DFT results

Cu2GeS2Se (Imm2)
functional: DFT (r2SCAN)
cell volume per atom: 19.3 Å³ per atom

monoclinic Ge4Sn3Si3C6 (#8)
functional: DFT (PBEsol)
cell volume per atom: 15.1 Å³ per atom

orthorhombic Mn2Pt5Zn (#55)
functional: DFT (PBEsol)
cell volume per atom: 14.3 Å³ per atom

monoclinic CoCu2Al (#12)
functional: DFT (PBEsol)
cell volume per atom: 11.6 Å³ per atom

tetragonal Nb8Sn (#139)
functional: DFT (PBEsol)
cell volume per atom: 17.9 Å³ per atom

monoclinic Ba6Se5 (#12)
functional: SOGGA11
cell volume per atom: 40.3 Å³ per atom

tetragonal CaZrO3 (calcium zirconium oxide) (#140)
functional: MACE-MPA-0+D3(BJ) (machine-learned potential)
cell volume per atom: 13.4 Å³ per atom
measured: CaZrO3 (Pm-3m): volume 12.99 Å³/atom (diffraction)

tetragonal RuCu4Al2 (#107)
functional: DFT (r2SCAN)
cell volume per atom: 12.9 Å³ per atom

orthorhombic TiSn3O8 (#71)
functional: DFT (PBEsol)
cell volume per atom: 11.8 Å³ per atom

triclinic Ag14MnAu (#2)
functional: DFT (PBEsol)
cell volume per atom: 16.5 Å³ per atom

orthorhombic Mg8SbAs3N2 (#38)
functional: DFT (r2SCAN)
cell volume per atom: 17.4 Å³ per atom

monoclinic Rb4SbAsSn2H2 (#6)
functional: DFT (PBEsol)
cell volume per atom: 32.5 Å³ per atom

orthorhombic RhAg6Au2 (#71)
functional: DFT (PBEsol)
cell volume per atom: 16.4 Å³ per atom

monoclinic CsNa2Ag3P2 (#12)
functional: DFT (r2SCAN)
cell volume per atom: 24.7 Å³ per atom

monoclinic Bi2InS4I (#12)
functional: MACE-MPA-0 (machine-learned potential)
cell volume per atom: 28.2 Å³ per atom

orthorhombic Li4CuNCl2 (#71)
functional: DFT (r2SCAN)
cell volume per atom: 15.6 Å³ per atom

monoclinic In3GaAl4Sb8 (#6)
functional: vdW-DF2
cell volume per atom: 35.1 Å³ per atom

CrIr2Rh (Ama2)
functional: DFT (PBEsol)
cell volume per atom: 13.2 Å³ per atom

La4Co3PdGe4N4 (I-42m)
functional: DFT (PBEsol)
cell volume per atom: 15.9 Å³ per atom

Co2VSi2 (I4/mmm)
functional: hybrid DFT (HSE06)
remark: doubtful: the cells may be in different spin or electronic states, so their differences needn't come from the stated change
cell volume per atom: 11.9 Å³ per atom

cubic WRuGe2 (#225)
functional: r²SCAN+D3(BJ)-ATM
cell volume per atom: 14.3 Å³ per atom

tetragonal Ca4CdHg3Ge4 (#121)
functional: DFT (PBEsol)
cell volume per atom: 23.2 Å³ per atom

Hf2FeCo3Ni3 (P1)
functional: DFT (PBEsol)
cell volume per atom: 12.3 Å³ per atom

monoclinic Cd4Mg3ZnS2Te6 (#8)
functional: DFT (r2SCAN)
cell volume per atom: 31.0 Å³ per atom

cubic MgCd3Se4 (#215)
functional: DFT (PBEsol)
cell volume per atom: 27.7 Å³ per atom

monoclinic BaAgBiTe3 (#11)
functional: DFT (PBEsol)
cell volume per atom: 33.3 Å³ per atom

monoclinic Sc5SiSe2S2 (#12)
functional: DFT (PBEsol)
cell volume per atom: 18.6 Å³ per atom

YRu2AsP (Fmm2)
functional: hybrid DFT (HSE06)
cell volume per atom: 16.2 Å³ per atom

LaYSc2Pt4 (P4/mmm)
functional: DFT (r2SCAN)
cell volume per atom: 20.2 Å³ per atom

cubic HfNiGe (#216)
functional: DFT (r2SCAN)
cell volume per atom: 16.4 Å³ per atom

wurtzite CdSe (P63mc)
functional: DFT (r2SCAN)
cell volume per atom: 28.9 Å³ per atom
measured: volume 28.05 Å³/atom (diffraction)

orthorhombic K2LiAlP2 (#72)
functional: WC
cell volume per atom: 22.7 Å³ per atom